First-principles data

PBE predicts that Sc2GaAlO6 in R3 has an elastic constant C33 of 246.0 GPa, an elastic constant C44 of 76.86 GPa, a Poisson's ratio (Hill) of 0.296, a longitudinal acoustic velocity (polycrystalline average) of 7.989 km s⁻¹, a S-wave velocity of the polycrystalline material of 4.300 km s⁻¹ and a ΘD (elastic) of 652.4 K.
PBEsol gives lutetium scandate in P3m1 an elastic constant C33 of 202.4 GPa, an elastic constant C44 of 93.74 GPa, a Poisson's ratio (Hill) of 0.393, a longitudinal acoustic velocity (polycrystalline average) of 5.392 km s⁻¹, a S-wave velocity of the polycrystalline material of 2.268 km s⁻¹ and a ΘD (elastic) of 337.8 K.
WC predicts that Li2Pt in P6/mmm has an elastic constant C33 of 266.8 GPa, an elastic constant C44 of 19.35 GPa, a Poisson's ratio (Hill) of 0.304, a longitudinal acoustic velocity (polycrystalline average) of 3.730 km s⁻¹, a S-wave velocity of the polycrystalline material of 1.978 km s⁻¹ and a ΘD (elastic) of 277.2 K.
PBEsol predicts that ordered Cd0.25Zn0.75S in P3m1 has an elastic constant C33 of 140.2 GPa and an elastic constant C44 of 22.78 GPa.
PBE+D3(BJ) gives ZrSiTe in P4/nmm (on the lattice of ZrGeTe) an elastic constant C33 of 100.5 GPa and an elastic constant C44 of 70.79 GPa.
PBEsol gives In2GaNAs2 in P3m1 an elastic constant C33 of 150.9 GPa and an elastic constant C44 of 25.65 GPa.
PBEsol predicts that defect chalcopyrite cadmium gallium telluride has an elastic constant C33 of 47.23 GPa, an elastic constant C44 of 25.27 GPa, a Poisson's ratio (Hill) of 0.259, a longitudinal acoustic velocity (polycrystalline average) of 3.050 km s⁻¹, a S-wave velocity of the polycrystalline material of 1.739 km s⁻¹ and a ΘD (elastic) of 182.4 K.
GFN1-xTB (tight binding) predicts that WSSe in P-6m2 has an elastic constant C33 of 83.59 GPa, an elastic constant C44 of 15.27 GPa and a Poisson's ratio (Hill) of 0.227.
PBEsol gives Ba8As4OH2 in I4/mmm an elastic constant C33 of 83.00 GPa, an elastic constant C44 of 13.57 GPa, a Poisson's ratio (Hill) of 0.283, a longitudinal acoustic velocity (polycrystalline average) of 3.550 km s⁻¹, a S-wave velocity of the polycrystalline material of 1.953 km s⁻¹ and a ΘD (elastic) of 209.2 K.
rVV10 gives rhombohedral germanium telluride an elastic constant C33 of 36.90 GPa, an elastic constant C44 of 22.81 GPa, a Poisson's ratio (Hill) of 0.237, a longitudinal acoustic velocity (polycrystalline average) of 3.302 km s⁻¹, a S-wave velocity of the polycrystalline material of 1.939 km s⁻¹ and a ΘD (elastic) of 207.5 K. Experiment gives GeTe (R3m) a Poisson's ratio of 0.27 (resonant ultrasound spectroscopy at room temperature), a longitudinal speed of sound of 3.384 km/s (rhombohedral, ceramic, 300 K, ultrasonic flaw detector), a transverse speed of sound of 1.8 km/s (polycrystal, resonant ultrasound spectroscopy) and a Debye temperature of 205 K (trigonal, distorted NaCl, calorimetric, three-dimensional Debye fit, 50 K to room temperature).
r2SCAN gives zinc oxide in P42/mnm an elastic constant C33 of 240.9 GPa, an elastic constant C44 of 33.15 GPa, a Poisson's ratio (Hill) of 0.385, a longitudinal acoustic velocity (polycrystalline average) of 5.791 km s⁻¹, a S-wave velocity of the polycrystalline material of 2.505 km s⁻¹ and a ΘD (elastic) of 364.6 K. In the lab, ZnO (P63mc) shows a Poisson's ratio of 0.35. In the lab, ZnO (wurtzite, P63mc) shows a transverse speed of sound of 2945 m/s and a Debye temperature of 400 K (300 K). In the lab, ZnO (zincite, P63mc) shows a longitudinal speed of sound of 6.4 km/s.
PBE gives RbLiSO4 in P63 an elastic constant C33 of 68.16 GPa, an elastic constant C44 of 21.51 GPa, a Poisson's ratio (Hill) of 0.272, a longitudinal acoustic velocity (polycrystalline average) of 4.527 km s⁻¹, a S-wave velocity of the polycrystalline material of 2.533 km s⁻¹ and a ΘD (elastic) of 335.3 K.